Computed values

| Crystal | Space group | Theory | Remark | V/N [A^3/atom] | experiment |
|---|---|---|---|---|---|
| B8 magnesium telluride | - | MACE-MPA-0+D3(BJ) (machine-learned potential) | - | 25 | MgTe (P63mc): volume = 32.42 Å³/atom (diffraction) |
| lutetium polonide (LuPo) | No. 166 | r²SCAN | - | 30 | LuPo (Fm-3m): volume = 29.20 Å³/atom (diffraction) |
| Ta2CrOs | No. 123 | PET-OMat-S (machine-learned potential) | - | 16 | - |
| NaAuS2 | Cmcm | PBEsol | - | 26 | - |
| WIr2Ga | P4/mmm | PBEsol | - | 14 | - |
| BaPb3 | No. 166 | PET-OMat-S (machine-learned potential) | - | 35 | - |
| MnFePd2 | No. 139 | HSE06 | not the ground state | 15 | - |
| CaLaNi2Si4 | No. 38 | HSE06 | - | 17 | - |